Computed values

* antifluorite magnesium silicide, under 1.5 GPa pressure: HSE12s computed VBM–CBM gap 0.45 eV; vs observed: Mg2Si (Fm-3m) at ambient pressure: band gap = 0.8 eV (approximate value)
* Ca$_2$Zn$_2$S$_3$Se (#6): AM05 electron effective mass m* 0.38 m₀
* GaAl5SbAs5 (P3m1), -1.5% biaxial strain in the (0001) plane: SevenNet-0 (machine-learned potential) (remark: without LO-TO splitting) highest Γ-point phonon frequency 338 cm-1
* In$_2$SnBi$_2$ (#12), (100)-plane biaxial strain: +0.5%: DFT-r2SCAN cell volume per atom 29.8 Å3/atom
* Ca$_2$LaTaO$_6$ (#148), (0001)-plane biaxial strain: -1.6%: vdW-DF-cx computed smallest direct gap 4.332 eV
* ScGaO$_3$ (#155): DFT-PBEsol (remark: without LO-TO splitting) highest Γ-point phonon frequency 646 cm-1
* Sn$_3$H$_{12}$GaN (#160): r2SCAN+D3(BJ) hole eff. mass (directional harmonic avg.) 1.387 m₀
* CdHgSTe (#8), [010]–[001] shear strain: +2.4%: DFT-r2SCAN strain energy 0.832 meV per atom, τ$_{shear}$ 0.370 GPa
* Ag$_2$MgGeSe$_2$Te$_2$ (#5): r2SCAN+SOC electron effective mass m* 0.10 m₀
* Sn$_2$Cl$_3$Br (#63): r2SCAN+rVV10 (remark: without LO-TO splitting) highest Γ-point phonon frequency 258 cm-1
* Au3NbSe2Te2 (Cmm2): DFT (LDA) (remark: doubtful: it includes the strain energy of another functional's geometry) E$_f$ -0.22 eV per atom
* Ta$_3$AlC$_2$ (#194), +1% axial strain in the [0001] direction: DFT-PBEsol (remark: without LO-TO splitting) highest Γ-point phonon frequency 704 cm-1
* CsAg$_2$RhF$_6$ (#148), +1.6% axial strain in the [11-20] direction: HSE12s+SOC computed smallest direct gap 4.575 eV
* zirconium germanate (#88): DFT-PBEsol (remark: without LO-TO splitting) highest Γ-point phonon frequency 764 cm-1; vs observed: highest zone-centre phonon = 802 cm⁻¹ (powder, Raman spectroscopy)
* Be$_2$SSe (#115), under 4.5 GPa pressure: PET-OMat-S+D3(BJ) (machine-learned potential) cell volume per atom 14.6 Å3/atom
* indium niobate (#119): optB86b-vdW computed VBM–CBM gap 1.87 eV
* MgHgTe$_2$ (#156), under 1 GPa pressure: HSEsol computed smallest direct gap 0.978 eV
* two-layer pseudowollastonite (calcium metasilicate) (#15), (001)-plane biaxial strain: -1%: DFT-PBEsol cell volume per atom 13.0 Å3/atom; vs observed: unstrained CaSiO3 (C2/c): volume = 13.27 Å³/atom (diffraction)
* Ga$_3$P$_2$Sb (#119), under 6 GPa pressure: DFT-HSE06 computed smallest direct gap 1.345 eV; vs observed: Ga3P2Sb (alloy, F-43m): band gap = 1.65 eV (film)
* Nb$_3$Bi (#223): DFT-r2SCAN a 5.352 Å, ρ$_{calc}$ 10.56 g cm⁻³, average nearest-neighbor distance ⟨d$_{NN}$⟩ 2.755 Å; vs observed: a = 5.32 Å (A15, high-pressure synthesised)
* Cd5HgS4Te2 (P1): Stillinger-Weber (force field) arithmetic mean of the Voigt and Reuss shear moduli 29.12 GPa, VRH-averaged elastic modulus E 74.13 GPa, VRH Poisson's ratio 0.273, v$_L$ (polycrystal) 4.028 km/s, S-wave velocity of the polycrystalline material 2.251 km/s, Θ$_D$ (elastic) 246.9 K
* CaPbCl$_4$ (#123): AFQMC cohesive energy of the solid 3.807 eV per atom
* ZrTiGe$_2$O$_8$ (#71), under 10 GPa pressure: DFT-HSE06 cell volume per atom 10.0 Å3/atom
* HfWSe2Te2 (P-6m2): DFT-HSE06 N(E) within ~0.2 eV of E$_F$ 0.227 states/eV per atom
* NaAuSnSe$_2$ (#13): DFT-PBEsol E$_f$ -0.47 eV per atom
* CaTlInBrCl$_3$ (#8): evGW0@r2SCAN computed VBM–CBM gap 5.16 eV
* W$_4$Ag (#139): BEEF-vdW E$_f$ 0.50 eV per atom
* B19 TiAu (#51), (100)-plane biaxial strain: -2%: PBEsol+DMFT largest lasting magnetic moment of any d shell in the paramagnetic regime 0.520 Bohr magnetons, highest instantaneous on-site magnetic moment of the d electrons 1.730 Bohr magnetons, quasiparticle mass renormalization 1.556
* SnHgS$_2$ (#166): rSCAN (remark: doubtful: it includes the strain energy of another functional's geometry) E$_f$ -0.36 eV per atom
* BaIrGeO$_6$ (#149): MACE-MPA-0 (machine-learned potential) (remark: not the ground state) bulk modulus K 86 GPa
* tetragonal perovskite strontium zirconate: DFT-PBEsol E$_f$ -3.37 eV per atom; vs observed: SrZrO3 (Pnma): formation enthalpy = -1767.3 kJ/mol (298 K)
* IBrCl$_2$ (#2), under 2 GPa pressure: DFT (LDA) min. optical phonon freq. at Γ (imag. as negative) 47.54 cm-1